## cubic Rb$_2$SeCl$_6$ (space group Fm-3m, No. 225)
r²SCAN+rVV10 results
V/N: 27.1 Å3/atom
experimental value: volume 27.59 Å³/atom (diffraction)